Cu(111) with one in four surface atoms substituted by Ag
functional: RPBE
remark: the added element's arrangement is assumed
work function φ: 4.55 eV

NbSi₂ (niobium disilicide) [P6₄22], (10-10) surface plane, outer planes as cut: Si/Nb2/Si/Si2 at depths of 0.0/0.8/1.5/2.2 Å
functional: optB88-vdW//rev-vdW-DF2
remark: not checked against measurements
work function φ: 4.47 eV
experiment: NbSi2 (P6222): work function = 4.34 eV

MoSi₂ (molybdenum disilicide) [I4/mmm], (001) surface plane, outer planes as cut: Si/Mo/Si/Si at depths of 0.0/1.3/2.6/3.9 Å, axes: 3.2 × 3.2 × 7.9 Å
functional: RPBE//rev-vdW-DF2
remark: not checked against measurements
work function φ: 4.42 eV
experiment: MoSi2 (I4/mmm): work function = 4.5 eV

bare CoSi2(111), ending in a Si-Co-Si trilayer
functional: r2SCAN+rVV10
work function φ: 5.36 eV

CoSi [P213], (310) surface, outer planes as cut: Co/Si/Co/Co at depths of 0.0/0.3/0.4/0.5 Å
functional: r2SCAN+rVV10//rev-vdW-DF2
remark: not checked against measurements
work function φ: 4.38 eV
experiment: CoSi (P213): work function = 4.87 eV (polycrystal)

Al₃Sc (scandium trialuminide), (223) surface plane, L12 structure, unreconstructed, vicinal to (111), second lowest-energy edge termination in PBEsol at midway chemical potentials, whose least coordinated atom is Al with 7 neighbours, with 0.33 fewer Sc atoms per period than the crystal and its terraces would have
functional: r2SCAN+rVV10 on rescaled PBEsol geometries
remark: not checked against measurements
work function φ: 4.25 eV

PtSi (platinum silicide) [Pnma], (111) surface plane, outer planes as cut: Si/Pt/Si/Si at depths of 0.0/0.3/0.4/0.5 Å, axes: 5.7 × 3.6 × 6.0 Å
functional: RPBE//rev-vdW-DF2
remark: not checked against measurements
work function φ: 4.72 eV
experiment: PtSi (Pnma): work function = 4.97 eV

VSi₂ (vanadium disilicide) [P6₂22], (10-13) surface plane, outer planes as cut: Si/Si2/V/Si2 at depths of 0.0/0.3/0.6/0.9 Å
functional: r2SCAN+rVV10//rev-vdW-DF2
remark: not checked against measurements
work function φ: 4.82 eV
experiment: VSi2 (P6222): work function = 3.2 eV (298 K)

TaSi₂ (tantalum disilicide) [P6₄22], (10-10) surface plane, outer planes as cut: Si/Ta2/Si/Si2 at depths of 0.0/0.8/1.5/2.2 Å
functional: r2SCAN+rVV10//rev-vdW-DF2
remark: not checked against measurements
work function φ: 4.48 eV
experiment: TaSi2 (P6422): work function = 4.75 eV

Rh(100)
functional: RPBE
work function φ: 4.90 eV

Ir [Fm-3m], (465) surface, unreconstructed, vicinal to (111)
functional: DFT (PBEsol)
remark: not checked against measurements
work function φ: 5.42 eV
experiment: Ir (phase not stated): work function = 5.4 eV (zero-temperature intercept of linear fit in T)

two-monolayer pseudomorphic Nb film on Mo(110)
functional: RPBE
remark: the added element's arrangement is assumed
work function φ: 4.51 eV

ZrAl₃ (zirconium trialuminide) [I4/mmm], (101) surface plane, outer planes as cut: Al/Al/Al/Al at depths of 0.0/0.5/1.0/1.5 Å, number 2 by rising energy of 2 such terminations, which differ deeper down, axes: 4.0 × 4.0 × 17.3 Å
functional: optB88-vdW//rev-vdW-DF2
remark: not checked against measurements
work function φ: 4.23 eV
experiment: ZrAl3 (phase not stated): work function = 3.31 eV (1400 K, approximate)

NiSi2 [Fm-3m], (100) surface, outer planes as cut: Ni/Si2/Ni/Si2 at depths of 0.0/1.4/2.7/4.1 Å
functional: r2SCAN+rVV10//rev-vdW-DF2
remark: not checked against measurements
work function φ: 4.29 eV
experiment: NiSi2 (Fm-3m): work function = 5.03 eV

Ni₂Si (dinickel silicide) [Pnma], (001) surface plane, outer planes as cut: Si/Ni/Ni/Si at depths of 0.0/0.6/1.3/1.9 Å, axes: 5.0 × 3.7 × 7.0 Å
functional: optB88-vdW//rev-vdW-DF2
remark: not checked against measurements
work function φ: 5.11 eV
experiment: Ni2Si (Pnma): work function = 4.9 eV

IrSi [Pnma], (100) surface, outer planes as cut: Si/Si/Ir2/Si at depths of 0.0/0.7/1.8/2.8 Å, axes: 5.6 × 3.3 × 6.3 Å
functional: rev-vdW-DF2
remark: not checked against measurements
work function φ: 4.98 eV
experiment: IrSi (Pnma): work function = 5.08 eV (photoemission in UHV)

Al (aluminum) [Fm-3m], (501) surface plane, stepped surface with (100) terraces, unreconstructed
functional: LDA on rescaled PBEsol geometries
remark: not checked against measurements
work function φ: 4.37 eV
experiment: Al (Fm-3m): work function = 4.1 eV (metal in Al-SiO2-Si contact)

TiSi₂ (titanium disilicide) [Fddd], (001) surface plane, C54 structure, axes b < a < c, 17.0 Å slab, relaxed in the 1×1 cell, cut between atomic planes 2.13 Å apart, with Ti and Si outermost on both sides
functional: r2SCAN meta-GGA
work function φ: 3.56 eV
experiment: TiSi2 (Fddd): work function = 3.95 eV

bare θ-TaN(0001), ending in Ta
functional: r2SCAN+rVV10
remark: the surface is metastable, as it has a lower form
work function φ: 5.23 eV

Co (cobalt) [P6₃/mmc], (11-28) surface plane, stepped surface with (0001) terraces, unreconstructed
functional: DFT (PBEsol)
remark: not checked against measurements
work function φ: 4.51 eV
experiment: Co (hcp, P63/mmc): work function = 5 eV

WSi₂ (tungsten disilicide) [I4/mmm], (102) surface plane, outer planes as cut: Si/Si/W/Si at depths of 0.0/0.4/0.8/1.2 Å, axes: 3.2 × 3.2 × 7.9 Å
functional: optB88-vdW//rev-vdW-DF2
remark: not checked against measurements
work function φ: 5.20 eV
experiment: WSi2 (I4/mmm): work function = 4.7 eV (approximate mid-value of reported values)

Al₅W [P6₃22], (10-10) surface plane, outer planes as cut: Al4/Al3W/Al3W/Al4 at depths of 0.0/1.4/2.8/4.2 Å
functional: r2SCAN+rVV10//rev-vdW-DF2
remark: not checked against measurements
work function φ: 3.88 eV

VAl₃ (vanadium trialuminide) [I4/mmm], (102) surface plane, axes: 3.8 × 3.8 × 8.3 Å
functional: rev-vdW-DF2
remark: not checked against measurements
work function φ: 4.26 eV

ZrSi₂ (zirconium disilicide) [Cmcm], (110) surface plane, outer planes as cut: Si/Si/Zr/Zr at depths of 0.0/0.7/1.2/2.0 Å, axes: 3.7 × 14.8 × 3.7 Å
functional: optB88-vdW//rev-vdW-DF2
remark: not checked against measurements
work function φ: 5.00 eV
experiment: ZrSi2 (Cmcm): work function = 3.9 eV (approximate mid-value of reported values)

AlCu [C2/m], (100) surface plane, outer planes as cut: Cu/AlCu/Cu/Al at depths of 0.0/1.1/2.2/2.3 Å, axes: 12.1 × 4.1 × 6.9 Å
functional: RPBE//rev-vdW-DF2
remark: not checked against measurements
work function φ: 4.22 eV

Ru(0001) with one in four surface atoms substituted by Ga
functional: DFT (PBEsol)
remark: the added element's arrangement is assumed
work function φ: 4.93 eV

TiN (titanium mononitride) [Fm-3m], (331) surface plane, unreconstructed, vicinal to N-terminated (111), most stable step-edge termination (PBEsol, mid-range chemical potentials), lowest-coordinated atom 3-fold N, deficit of 0.67 N atoms per period relative to bulk plus terraces
functional: LDA on rescaled PBEsol geometries
remark: not checked against measurements
work function φ: 4.53 eV
experiment: TiN (Fm-3m): work function = 3.74 eV

TiSi [Pnma], (100) surface, outer planes as cut: Ti/Ti/Si/Si at depths of 0.0/1.0/1.8/2.4 Å, axes: 6.5 × 3.6 × 5.0 Å
functional: RPBE//rev-vdW-DF2
remark: not checked against measurements
work function φ: 3.55 eV

RhSi (rhodium silicide) [Pnma], (102) surface plane, outer planes as cut: Rh/Si/RhSi/Si at depths of 0.0/0.6/0.9/1.3 Å, axes: 5.6 × 3.1 × 6.4 Å
functional: RPBE//rev-vdW-DF2
remark: not checked against measurements
work function φ: 4.62 eV

W(110) with one in four surface atoms substituted by Au
functional: r2SCAN+rVV10
remark: the added element's arrangement is assumed
work function φ: 5.06 eV

ScSi [Cmcm], (021) surface, outer planes as cut: Si/Sc/Sc/Si at depths of 0.0/1.1/1.3/2.4 Å, axes: 4.0 × 9.9 × 3.7 Å
functional: rev-vdW-DF2
remark: not checked against measurements
work function φ: 4.56 eV

RuAl (ruthenium aluminide) [Pm-3m], (301) surface plane, unreconstructed, vicinal to Al-ended (100), second lowest-energy edge termination in PBEsol at midway chemical potentials, whose least coordinated atom is Al with 8 neighbours, with 0.5 fewer Al atoms per period than the crystal and its terraces would have
functional: DFT (PBEsol)
remark: not checked against measurements
work function φ: 4.05 eV